Cd2STe (space group Pmn21), at 2 GPa / r2SCAN+D3(BJ)+SOC / theoretical band gap 0.9 eV
CsRbS2 (space group Imm2) / DFT-r2SCAN (remark: doubtful) / hole effective mass mh* harmonically averaged over directions 2.623 m_0
Zn2Pb2BiAsSb2 (space group P1) / vdW-DF-C09 / DOS near EF (about ±0.4 eV) 0.211 states/eV per atom / ΔH_mix relative to ZnPbAsSb (Cc) and ZnPbBiSb (Cc) 3.218 meV atom⁻¹
TaNi2Si2 (space group I4/mmm) / WC / formation energy from the elements -0.6 eV/atom
AsP (space group P-3m1), at 6 GPa / r2SCAN+D3(BJ) / lowest optical-branch frequency at the BZ center (negative for an imaginary mode) 63.64 cm-1
defect chalcopyrite CdIn2Te4 (space group I-4), at 4 GPa / DFT-r2SCAN / unit cell dimension a 6.103 angstrom / lattice constant c 12.17 angstrom / ρ 6.243 g cm⁻³ / mean nearest-neighbour distance 2.765 angstrom / distance from indium to the closest atom in its first coordination shell 2.760 angstrom / maximum first-shell bond length around indium 2.779 angstrom; vs lab value: CdIn2Te4 (I-4) at ambient pressure: a = 6.205, c = 12.401 Å (X-ray diffraction); CdIn2Te4 (defect chalcopyrite, I-4) at ambient pressure: density = 5.9 g/cm³
HfV2S4Se2 (space group P-3m1) / vdW-DF / average volume per atom 22 Å³/atom
Ag2SiSe3 (space group P21/c), -3.6% uniaxial strain along [010], other dimensions held / DFT-r2SCAN (remark: without LO-TO splitting) / highest phonon wavenumber at q = 0 (without LO–TO splitting) 470 cm-1
MgAuF4 (space group P21/c) / DFT (LDA) / DOS near EF (about ±0.4 eV) 0.302 states/eV per atom
CuTe2S (space group Cm) / DFT-r2SCAN / DOS near EF (about ±0.2 eV) 0.252 states/eV per atom / avg. Fermi velocity vF 7.094 10⁵ m/s / orientationally averaged unscreened plasma frequency 3.847 eV / directionally averaged resistivity–mean free path product 27.18 10⁻¹⁶ Ω m²
TiZrSSe3 (space group P3m1), on the lattice of TiMoSSe3 / HSE06+D3(BJ) / DOS near EF (about ±0.2 eV) 0.125 states/eV per atom
Al3BNP3 (space group Cm), at 6 GPa / DFT-HSE06 (remark: without LO-TO splitting) / highest phonon wavenumber at q = 0 (without LO–TO splitting) 763 cm-1
Mg4TaO5 (space group I4/m) / DFT-HSE06 / theoretical band gap 0.0 eV
Hf2InN (space group R-3m) / SCAN / DOS near EF (about ±0.2 eV) 0.356 states/eV per atom / avg. Fermi velocity vF 4.967 10⁵ m/s
InTaO4 (space group C2/m), -0.75% uniaxial strain along [010] / DFT-PBEsol / lowest optical-branch frequency at the BZ center (negative for an imaginary mode) 70.62 cm-1 / orientationally averaged electronic relative permittivity εr,∞ 4.275 / direction-averaged n(0) 2.068
RuPdZnGa (space group F-43m) / DFT-PBEsol / lowest optical-branch frequency at the BZ center (negative for an imaginary mode) 180.0 cm-1 / e-ph coupling constant 0.107 / mean free path le of conduction electrons at room temperature 27.36 nm